Simulation summary

Within r²SCAN, PbTa2O6 (Pnma, orthorhombic) is found to have a volume of 13.4 Å^3/atom. LiIr2SnGe2 (P63/mmc, hexagonal) was studied in r²SCAN, where its volume equals 15.8 Å^3/atom. Zr2Co (I4/mcm, tetragonal) was studied in r²SCAN, where its volume equals 18.6 Å^3/atom. Experimentally, it has a volume of 18.62 Å³/atom (diffraction). Within r²SCAN+rVV10, CrO2 (Pbcn) is found to have a volume of 9.2 Å^3/atom. In the lab, CrO2 (P42/mnm) shows a volume of 9.50 Å³/atom (diffraction). Within r²SCAN, B2 FeCo is found to have a volume of 11.4 Å^3/atom. Measurements on it find a volume of 11.66 Å³/atom (diffraction). Within r²SCAN, ScTaB4 (Immm, orthorhombic) is found to have a volume of 9.4 Å^3/atom. YIrN2 (R-3m, rhombohedral) was studied in r²SCAN, where its volume equals 11.6 Å^3/atom. Within r²SCAN+rVV10, Bi2Ti2O7 (P41212, tetragonal) is found to have a volume of 12.7 Å^3/atom. Within r²SCAN, hcp Hf (P63/mmc) is found to have a volume of 22.4 Å^3/atom. Experimentally, it has a volume of 22.35 Å³/atom (diffraction). K2CdZnP2 (Pmma, orthorhombic) was studied in r²SCAN+rVV10, where its volume equals 25.5 Å^3/atom. Cd4ZnS5 (I-4, tetragonal) was studied in r²SCAN+rVV10, where its volume equals 23.8 Å^3/atom. CaV2O6 (C2/c, monoclinic) was studied in r²SCAN+U, where its volume equals 16.7 Å^3/atom. Within r²SCAN+rVV10, Li3Se4 (P-6m2, hexagonal) is found to have a volume of 20.6 Å^3/atom. hexagonal perovskite Ba5Nb4O15 was studied in r²SCAN, where its volume equals 14.4 Å^3/atom. Measurements on it find a volume of 14.28 Å³/atom (298 K, diffraction). Within HSE06+D3, CsZnGaAs2 (Pnma, orthorhombic) is found to have a volume of 23.5 Å^3/atom. CrMn4Cu2Al5Si6 (R-3m) was studied in r²SCAN, where its volume equals 14.3 Å^3/atom. CdAlSbSe (R3m, rhombohedral) was studied in r²SCAN+rVV10, where its volume equals 28.6 Å^3/atom. Within r²SCAN, In5S7 (C2/m, monoclinic) is found to have a volume of 22.9 Å^3/atom. CsHf6O2(CN2)3F15 (Cm, monoclinic) was studied in r²SCANh, where its volume equals 15.7 Å^3/atom. Within r²SCAN, Zr2NiAs2 (P63/mmc, hexagonal) is found to have a volume of 17.5 Å^3/atom. Within r²SCAN+rVV10, ZrI2 (P63/mmc, hexagonal) is found to have a volume of 30.8 Å^3/atom. Measurements on ZrI2 (P21/m) find a volume of 31.61 Å³/atom (diffraction). In5Ta5O4(CN2)F20 (P2) (no spin) was studied in HSE06, where its volume equals 19.5 Å^3/atom. Within r²SCAN+rVV10, CsIn3Te4 (C2/c, monoclinic) is found to have a volume of 41.0 Å^3/atom. Within r²SCAN, BiVO4 (C2, monoclinic) is found to have a volume of 15.4 Å^3/atom. Experiment gives BiVO4 (Pbcn) a volume of 13.51 Å³/atom (diffraction).